{"formula": "GaAl2Sb3", "sg": "Immm, no. 71", "xc": "DFT (r2SCAN)", "atomic volume [Å^3/atom]": 23.1}
{"formula": "CaNi2AgZn2", "sg": "P-3m1", "xc": "hybrid DFT (HSE06)", "atomic volume [Å^3/atom]": 17.0}
{"formula": "CaNi3ZnAl", "sg": "P2/m", "xc": "r²SCAN+rVV10", "atomic volume [Å^3/atom]": 14.6}
{"formula": "WV3N4", "sg": "Cmm2", "xc": "HSE12+SOC", "atomic volume [Å^3/atom]": 8.7}
{"formula": "KAgSe", "sg": "P4/nmm, no. 129", "xc": "hybrid DFT (HSE06)", "atomic volume [Å^3/atom]": 26.5, "experiment": "volume = 25.84 Å³/atom (diffraction)"}
{"formula": "CuInSnS4", "sg": "I-4", "xc": "optB88-vdW", "atomic volume [Å^3/atom]": 24.1}
{"formula": "NaLiAu2Pb2Te4", "sg": "P2", "case": "-1% uniaxial strain along [100]", "xc": "DFT (r2SCAN)", "atomic volume [Å^3/atom]": 31.0}
{"formula": "wurtzite carborundum", "case": "-1.2% uniaxial deformation along [1-100]", "xc": "DFT (r2SCAN)", "atomic volume [Å^3/atom]": 10.2, "experiment": "unstrained SiC (P63mc): volume = 10.34 Å³/atom (diffraction)"}
{"formula": "CuAgHgSnSe4", "sg": "I-4, no. 82", "xc": "LDA+U", "atomic volume [Å^3/atom]": 24.9}
{"formula": "N-phase sodium niobium oxide", "xc": "DFT-PBEsol", "atomic volume [Å^3/atom]": 11.9, "experiment": "volume = 11.93 Å³/atom (84 K, diffraction)"}
{"formula": "Mg4ZnCd3In4", "sg": "P-43m, no. 215", "xc": "hybrid DFT (HSE06)", "atomic volume [Å^3/atom]": 24.6}
{"formula": "Sc4InGaN6", "sg": "P2/m, no. 10", "xc": "hybrid DFT (HSE06)", "atomic volume [Å^3/atom]": 11.2}
{"formula": "Li2PbF6 (lithium hexafluoroplumbate(IV))", "sg": "P-31m, no. 162", "xc": "DFT-PBEsol", "atomic volume [Å^3/atom]": 11.4}
{"formula": "Cd2SnPbBi4", "sg": "I-4", "xc": "DFT (r2SCAN)", "atomic volume [Å^3/atom]": 39.1}
{"formula": "Ca2AuCu", "sg": "P4/mmm, no. 123", "xc": "HISS+SOC", "atomic volume [Å^3/atom]": 24.0}
{"formula": "MoZn2", "sg": "R-3m", "xc": "PET-MAD-S 1.6 (machine-learned potential)", "atomic volume [Å^3/atom]": 14.4}
{"formula": "ordered Zr3Mo0.5W1.5", "sg": "Amm2, no. 38", "xc": "HISS", "remark": "doubtful: this method may have relaxed the cell to another structure than the given one", "atomic volume [Å^3/atom]": 20.3}
{"formula": "Zr2CoNi", "sg": "P21/m, no. 11", "case": "(001) biaxial strain, ε = +1%", "xc": "DFT (LDA)", "atomic volume [Å^3/atom]": 15.5}
{"formula": "InS (indium(II) sulfide)", "sg": "Pnnm, no. 58", "xc": "DFT (r2SCAN)", "atomic volume [Å^3/atom]": 24.9, "experiment": "volume = 23.29 Å³/atom (diffraction)"}
{"formula": "LuCu4Au", "sg": "F-43m", "xc": "r²SCAN+rVV10", "atomic volume [Å^3/atom]": 14.1}
{"formula": "FeB-type manganese monoboride", "xc": "hybrid DFT (HSE06)", "remark": "doubtful", "atomic volume [Å^3/atom]": 9.3, "experiment": "volume = 8.59 Å³/atom (300 K, diffraction)"}
{"formula": "NaBeAs", "sg": "P63/mmc", "xc": "BEEF-vdW", "atomic volume [Å^3/atom]": 19.2, "experiment": "volume = 18.85 Å³/atom (diffraction)"}
{"formula": "stannite Cu2HgSnS4", "case": "-1% uniaxial deformation along [110]", "xc": "vdW-DF", "atomic volume [Å^3/atom]": 23.9}
{"formula": "PbSe2", "sg": "I4/mcm", "case": "+0.75% biaxial strain in the (001) plane", "xc": "GFN1-xTB (tight binding)", "atomic volume [Å^3/atom]": 23.4}
{"formula": "PtPd5", "sg": "P-6m2, no. 187", "xc": "PET-OMat-S (machine-learned potential)", "atomic volume [Å^3/atom]": 15.4}
{"formula": "InGa4P5", "sg": "Imm2", "xc": "DFT (r2SCAN)", "atomic volume [Å^3/atom]": 21.3}
{"formula": "SrAgGa", "sg": "Imm2, no. 44", "xc": "DFT (r2SCAN)", "atomic volume [Å^3/atom]": 24.3}
{"formula": "Hf2Cl4I3Br", "sg": "P1", "xc": "r²SCAN+D3(BJ)", "atomic volume [Å^3/atom]": 34.1}
{"formula": "Hf2MoPt", "sg": "P4/mmm, no. 123", "xc": "hybrid DFT (HSE06)", "atomic volume [Å^3/atom]": 18.1}
{"formula": "PbSiN2", "sg": "I-42d, no. 122", "xc": "hybrid DFT (HSE06)", "atomic volume [Å^3/atom]": 13.5}
{"formula": "B20 RuGe", "sg": "P213", "xc": "DFT (LDA)", "atomic volume [Å^3/atom]": 13.9}
{"formula": "SnO2", "sg": "Ama2", "xc": "PET-OMAD-S (machine-learned potential)", "atomic volume [Å^3/atom]": 22.2, "experiment": "SnO2 (P42/mnm): volume = 11.91 Å³/atom (diffraction)"}